First-principles data

1. Ni2USi2 (P4/nmm): DFT (PBEsol) (remark: not the ground state) volume 14.3 Å³/atom [lab value: Ni2USi2 (I4/mmm): volume 15.01 Å³/atom (diffraction)]
2. AlMoCo7Ta3 (P3m1): HSEsol (remark: doubtful) volume 13.3 Å³/atom
3. Cd3Pb2SeTe4 (I4mm), at 4.5 GPa: DFT (r2SCAN) volume 27.7 Å³/atom
4. Ca2Pb2Sb2Se (I4/mmm): hybrid DFT (HSE06) volume 34.0 Å³/atom
5. ordered In0.25Sc0.125Al0.625N (Cm): DFT (PBEsol) volume 12.0 Å³/atom
6. Cu3Nb5 (P4/mmm): BEEF-vdW volume 16.1 Å³/atom
7. ScGe3BiTe6 (R3m), at 2 GPa: DFT-LDA volume 27.1 Å³/atom
8. Au3AgPd20 (I4/mmm), +0.8% uniaxial strain along [110]: DFT (PBEsol) volume 14.9 Å³/atom
9. Al7Co2Ru2 (C2/m): MACE-MPA-0 (machine-learned potential) (remark: doubtful: it relaxed to a cell whose proportions differ from the given one's by over 8%) volume 14.1 Å³/atom
10. TaAs2 (C2/m), -1.5% uniaxial strain along [010]: SOGGA volume 17.3 Å³/atom
11. InCs2Br5 (P4/mmm): DFT (PBEsol) volume 39.8 Å³/atom
12. LaSb (P4/mmm): hybrid DFT (HSE06) volume 30.1 Å³/atom [lab value: LaSb (Fm-3m): volume 33.93 Å³/atom (diffraction)]
13. L10 GaNi2Fe (I4/mmm): DFT (PBEsol) volume 11.3 Å³/atom
14. ZrNiCuSi2 (I-4m2): AM05 volume 13.7 Å³/atom
15. CaPb2Hf3O9 (Cmmm), at 4.5 GPa: PET-OMat-S (machine-learned potential) volume 13.8 Å³/atom
16. HgBa2As2 (Cmc2_1): PET-OMat-S (machine-learned potential) volume 33.7 Å³/atom
17. AuAgLa6O12 (C2/m): hybrid DFT (HSE06) volume 15.4 Å³/atom
18. WV2O8 (Cmm2), -1% biaxial strain in the (001) plane: MACE-MPA-0 (machine-learned potential) volume 13.3 Å³/atom
19. Sb2AsTe (R-3m): PET-OMat-S (machine-learned potential) volume 28.2 Å³/atom
20. perovskite NiLaO3 (R-3c): SevenNet-0 (machine-learned potential) volume 11.7 Å³/atom [lab value: volume 11.25 Å³/atom (diffraction)]
21. Zr3Mg2O8 (C2/m): DFT (r2SCAN) volume 12.9 Å³/atom
22. SnTiO4 (P2_12_12_1): HSEsol volume 11.4 Å³/atom
23. Sr8CuN4 (R-3m): DFT (r2SCAN) volume 28.3 Å³/atom
24. ordered K0.5Na0.5TlCl4 (I-4), -1% uniaxial strain along [100]: DFT (PBEsol) volume 28.0 Å³/atom
25. Nb3TiC2Ge2 (P3m1): r2SCAN+SOC volume 14.1 Å³/atom
26. GaNiZr4N2 (P-6m2): BEEF-vdW volume 15.7 Å³/atom
27. CaNiF6 (R-3): PET-OMAD-S (machine-learned potential) volume 13.0 Å³/atom
28. ordered Si0.2Ge0.8 (R-3m), +2% biaxial strain in the (11-20) plane: hybrid DFT (HSE06) volume 23.0 Å³/atom
29. HgMnTe2 (P3m1): DFT (r2SCAN) (remark: not the ground state) volume 33.8 Å³/atom
30. K2NiF4-type ZrBa2O4: SevenNet-l3i5 (machine-learned potential) volume 17.5 Å³/atom [lab value: volume 17.16 Å³/atom (diffraction)]
31. MoNiAg2Al6 (Amm2), at 9 GPa: EAM (force field) volume 15.1 Å³/atom
32. Sn2CaSe3 (P-3m1): SevenNet-0 (machine-learned potential) volume 27.6 Å³/atom